Calculated properties

GaAlSb₂ [P3m1]
functional: GGA-PBEsol
theoretical density: 4.879 g/cm3
average nearest-neighbour interatomic distance: 2.656 angstrom
lattice parameter a: 4.329 angstrom
length of lattice vector c: 21.41 angstrom
mean bond length between the Sb site and its 4 nearest neighbours: 2.659 angstrom

Nb₃CrSe₆ [P6₃22]
functional: GGA-PBEsol
theoretical density: 6.967 g/cm3
average nearest-neighbour interatomic distance: 2.517 angstrom
lattice parameter a: 5.955 angstrom
length of lattice vector c: 12.49 angstrom
mean bond length between the Cr site and its 6 nearest neighbours: 2.489 angstrom
lab value: a = 5.976, c = 12.567 Å (powder X-ray diffraction)

InGa₃Al₂Sb₆ [Cm]
functional: MACE-MPA-0 (machine-learned potential)
formation energy from the elements: -0.2 eV per atom

berthierite (FeSb2S4) [Pnma]
functional: GGA-PBEsol
remark: doubtful
volume per atom: 19 A^3/atom
lab value: volume 21.77 Å³/atom (diffraction)

WMoSe2Te2 [P-6m2], +1.5% biaxial strain in the (0001) plane, other dimensions held
functional: r2SCAN+D3(BJ)
average nearest-neighbour interatomic distance: 2.639 angstrom
shortest bond length from Se to its first coordination sphere: 2.567 angstrom
first-shell Se bond distance (max.): 2.567 angstrom

TiSiN₂O [Cc], -0.5% [001] uniaxial strain
functional: GGA-PBEsol
computed energy band gap: 2.5 eV

cubic sodium tantalate [Pm3̄m]
functional: DFT-LDA
theoretical density: 7.003 g/cm3
average nearest-neighbour interatomic distance: 2.117 angstrom
lattice parameter a: 3.909 angstrom
mean bond length between the Ta site and its 6 nearest neighbours: 1.955 angstrom
lab value: a = 3.88 Å (perovskite); NaTaO3 (Pnma): density 7.127 g/cm³ (single crystal)

dicalcium silicate [P6₃mc]
functional: GGA-PBEsol
total energy with respect to the Pnma structure: 237.2 meV/atom

theta-aluminum oxide, (001) biaxial strain, ε = -1%
functional: PET-MAD-S 1.6 (machine-learned potential)
strain energy Es: 2.459 meV/atom
mean biaxial stress (tension positive): -4.263 GPa

Cu2ZnPbS4 [Pmn21]
functional: GGA-PBE
computed energy band gap: 0.0 eV

TiMo3S4Se4 [Pmm2], +3% biaxial strain in the (010) plane
functional: r2SCAN+rVV10
volume per atom: 20 A^3/atom

SrHg₂As₂ [P3̄m1]
functional: PET-OMAD-S (machine-learned potential)
elastic stiffness constant C44: 10.22 GPa
polycrystalline Poisson's ratio ν (Hill average): 0.335
longitudinal sound velocity vl (polycrystalline): 2.966 km/s
isotropic aggregate VS: 1.476 km/s
θD from elastic constants: 167.9 K

rock salt potassium iodide, at 6 GPa
functional: SCAN
volume per atom: 34 A^3/atom
lab value: KI (Fm-3m) at ambient pressure: volume 44.09 Å³/atom (diffraction)

CdHgTe₂ [P3m1]
functional: GGA-PBE
remark: doubtful: the gap is so narrow that the bands may be crossed or inverted
computed Eg (direct): 0.021 eV

GeSiO4 [C2221]
functional: GGA-PBEsol
volume per atom: 15 A^3/atom

Sn₂Ge₄Se₃Te₃ [Cm]
functional: GGA-PBEsol
lattice parameter a: 7.130 angstrom
b lattice parameter: 12.50 angstrom
length of lattice vector c: 7.328 angstrom
theoretical density: 6.167 g/cm3
average nearest-neighbour interatomic distance: 2.734 angstrom
lattice angle β of the conventional cell: 108.9 °

Sc₃InAlN₅ [Imm2]
functional: DFT-LDA
computed Eg (direct): 1.068 eV

PtSnReS₆ [P3m1]
functional: rev-vdW-DF2
volume per atom: 20 A^3/atom

copper indium diselenide [Amm2]
functional: PBE+D3(BJ)+U
remark: doubtful: it includes the strain energy of another functional's geometry
E − E(I4̄2d ordering): 61.87 meV/atom

rock salt zinc telluride
functional: r2SCAN meta-GGA
density of states within about 0.2 eV of the Fermi energy: 0.433 states/eV per atom
average band velocity magnitude at EF: 6.158 10⁵ m/s

MnP-type NiSi [Pnma], +2.4% uniaxial strain along [001]
functional: r2SCAN meta-GGA
remark: without LO-TO splitting
highest Γ-point phonon frequency: 415 cm-1
lab value: NiSi (Pnma): highest zone-centre phonon 398 cm⁻¹ (film, Raman scattering at room temperature)

Ge2ZrHfO6 [Pmm2]
functional: r2SCAN meta-GGA
lattice parameter a: 4.015 angstrom
b lattice parameter: 8.035 angstrom
length of lattice vector c: 4.275 angstrom
theoretical density: 6.151 g/cm3
average nearest-neighbour interatomic distance: 2.045 angstrom

Co₄Mn₃Ge₆ [Cmm2]
functional: GGA-PBE
largest local spin magnetic moment μ_spin: 3.620 Bohr magnetons

Pb₂ZnS₃ [P3̄m1]
functional: rSCAN
computed Eg (direct): 0.866 eV